{"formula": "MnCo2", "sg": "Cmcm", "case": "(010) surface, 6.3 Å film", "xc": "HSE", "remark": "doubtful", "workfunction [eV]": 4.38}
{"formula": "B2GeRh5Sc2", "sg": "P4/mbm, tetragonal", "xc": "HSEsol", "D(E) averaged from about 0.4 eV below to about 0.4 eV above E_F [states/eV per atom]": 0.168}
{"formula": "AuSn2(001) surface", "sg": "C2/c, monoclinic", "case": "6.4 Å thick film", "xc": "HSE", "workfunction [eV]": 4.38}
{"formula": "Ge3Ir4SiY2", "sg": "P-4m2, tetragonal", "case": "neutral Si vacancy, 40-atom cell, chemical potentials of the pure elements", "xc": "GGA-PBEsol", "defect formation enthalpy ΔH_f [eV]": 2.47}
{"formula": "Bi2SbSr4", "sg": "I-42d, tetragonal", "xc": "TM", "D(E) averaged from about 0.4 eV below to about 0.4 eV above E_F [states/eV per atom]": 0.745}
{"formula": "FeSi-type AlPt", "case": "Ni on the Pt site, 1/32 substitution", "xc": "N12", "remark": "doubtful", "D(E) averaged from about 0.4 eV below to about 0.4 eV above E_F [states/eV per atom]": 0.205}
{"formula": "PtPd2Ni4", "sg": "R3m", "xc": "EAM (force field)", "lowest zone-center optical phonon frequency (negative if imaginary) [1/cm]": 40.13}
{"formula": "Zr4NiPd3Bi4", "sg": "Fmm2", "xc": "vdW-DF2", "D(E) averaged from about 0.4 eV below to about 0.4 eV above E_F [states/eV per atom]": 0.779}
{"formula": "Ni4Pd(100) surface", "sg": "C2/m, monoclinic", "case": "3.6 Å thick film", "xc": "rMS-RPBEl", "magnetization M [μB per atom]": 0.78}
{"formula": "Fe4Ge", "sg": "I4/m", "case": "(110) surface, 4.4 Å film", "xc": "HSE12s", "remark": "doubtful: it includes the strain energy of another functional's geometry", "surface energy γ [J/m²]": 2.10}
{"formula": "AlBaGa(11-20) surface", "sg": "P-6m2, hexagonal", "case": "13.3 Å thick film", "xc": "SCAN+rVV10", "workfunction [eV]": 3.23}
{"formula": "Ba4SrZn5", "sg": "P4/mmm, tetragonal", "xc": "GGA-PBEsol", "volume per atom [Å3/atom]": 30.9}
{"formula": "As2PSc4Se", "sg": "P2/m, monoclinic", "xc": "v2-sregTM", "D(E) averaged from about 0.4 eV below to about 0.4 eV above E_F [states/eV per atom]": 0.281}
{"formula": "CuMnTe3Y", "sg": "Cmcm, orthorhombic", "xc": "HSE", "magnetization M [μB per atom]": 0.83}
{"formula": "BLaNPt", "sg": "P4/nmm, tetragonal", "xc": "GGA-PBEsol", "bulk modulus K [GPa]": 185}
{"formula": "CuIr3", "sg": "C2/m, monoclinic", "case": "neutral Ir vacancy (next to 3 Cu and 9 Ir), supercell of 36 atoms, under iridium-rich conditions", "xc": "PET-OMat-S (machine-learned potential)", "defect formation enthalpy ΔH_f [eV]": 1.67}
{"formula": "AlCa6Zn", "sg": "C2/m, monoclinic", "case": "neutral Zn interstitial, 32-atom cell, chemical potentials of the pure elements", "xc": "DFT-LDA", "remark": "doubtful: it includes the strain energy of another functional's geometry", "defect formation enthalpy ΔH_f [eV]": -0.14}
{"formula": "CoFe12Ge3", "sg": "Pm-3m, cubic", "xc": "DFT-LDA", "D(E) averaged from about 0.4 eV below to about 0.4 eV above E_F [states/eV per atom]": 1.178, "electron spin polarization in an energy window around E_F [%]": -0.40, "highest spin magnetic moment among all atomic sites [μB]": 2.374}
{"formula": "Co3Ni2Pd(11-20) surface", "sg": "P-6m2, hexagonal", "case": "7.6 Å thick film", "xc": "HSE", "D(E) averaged from about 0.2 eV below to about 0.2 eV above E_F [states/eV per atom]": 0.214, "electron spin polarization in an energy window around E_F [%]": 3.42}
{"formula": "CuSO4 (cupric sulfate)", "sg": "P-42c, tetragonal", "case": "N on the O site, 1/16 substitution", "xc": "vdW-DF", "remark": "doubtful: the cells may differ in a second way, such as a distortion that only some of them made, so their differences needn't come from the stated change", "D(E) averaged from about 0.4 eV below to about 0.4 eV above E_F [states/eV per atom]": 0.263, "electron spin polarization in an energy window around E_F [%]": -0.55}
{"formula": "BrGaS", "sg": "Pmn2_1, orthorhombic", "xc": "DFT-LDA", "remark": "doubtful", "harmonic average of the effective mass of holes over crystal directions [m₀]": 1.015}
{"formula": "BaGa2Si2Sr2(010) surface", "sg": "Immm, orthorhombic", "case": "12.1 Å thick film", "xc": "GGA-PBEsol", "D(E) averaged from about 0.2 eV below to about 0.2 eV above E_F [states/eV per atom]": 0.589}
{"formula": "NbIr3", "sg": "Pm-3m", "case": "Sc substituting for Nb, 1 in 8", "xc": "OFR2", "D(E) averaged from about 0.4 eV below to about 0.4 eV above E_F [states/eV per atom]": 0.489}
{"formula": "CInSc2Y", "sg": "P4/mmm, tetragonal", "xc": "PET-OMAD-S (machine-learned potential)", "bulk modulus K [GPa]": 92}
{"formula": "Bi2Hf6Hg", "sg": "P-62m, hexagonal", "xc": "r2SCAN+rVV10", "D(E) averaged from about 0.4 eV below to about 0.4 eV above E_F [states/eV per atom]": 0.500}
{"formula": "In2NTi2(10-11) surface", "sg": "R-3m, rhombohedral", "case": "8.1 Å thick film", "xc": "HSE", "D(E) averaged from about 0.2 eV below to about 0.2 eV above E_F [states/eV per atom]": 0.390}
{"formula": "Ag3Au4Sn2(100) surface", "sg": "C2/m, monoclinic", "case": "8.7 Å thick film", "xc": "MS1", "D(E) averaged from about 0.2 eV below to about 0.2 eV above E_F [states/eV per atom]": 0.254}
{"formula": "AlAsB2P2", "sg": "Cmc2_1, orthorhombic", "case": "neutral B-on-As antisite, 72-atom cell, chemical potentials of the pure elements", "xc": "DFT-LDA", "remark": "doubtful: it includes the strain energy of another functional's geometry", "defect formation enthalpy ΔH_f [eV]": 2.18}
{"formula": "Al3GaMg2O8", "sg": "R3m, rhombohedral", "case": "neutral Mg vacancy (6-fold site), 56-atom cell, chemical potentials of the pure elements", "xc": "HSE", "remark": "doubtful: it includes the strain energy of another functional's geometry", "defect formation enthalpy ΔH_f [eV]": 9.72}
{"formula": "Cs2ZrCl6", "sg": "Fm-3m", "case": "neutral Zr vacancy, 36-atom cell", "experimental value": "Cs2ZrCl6 (Fm-3m): optical gap 4.77 eV (nanostructure, UV-visible absorption onset)", "xc": "HSE", "calculated widest DOS gap near the Fermi level E_F [eV]": 2.571, "calculated E_LUMO − E_HOMO [eV]": 2.571, "net spin magnetic moment per cell [μB]": 2, "highest spin magnetic moment among all atomic sites [μB]": 0.302}
{"formula": "BaCrO4Sr", "sg": "P2_1/m, monoclinic", "xc": "GGA-PBEsol", "electron effective mass m* [m₀]": 1.47}
{"formula": "GaAl4N5", "sg": "I4/m", "case": "(110) surface, 18.3 Å film", "xc": "r²SCAN", "electron affinity χ [eV]": 2.36}